{"compound": "(11-20) Cr2AlC surface", "space_group": "R-3m", "system": "4.2 Å slab", "experiment": "bulk Cr2AlC (P63/mmc): band gap = 0 eV (a metal, no gap)", "method": "HSE06", "calculated band gap [eV]": 0.00}